How well do first-principles methods describe (C4H4N2)(C6H2O2F4) (P-1)?

### Volume
| source | value | notes |
|---|---|---|
| r²SCAN+rVV10 | 9.97 Å³/atom | calculated |
| experiment | 10.81 Å³/atom | 294 K, diffraction |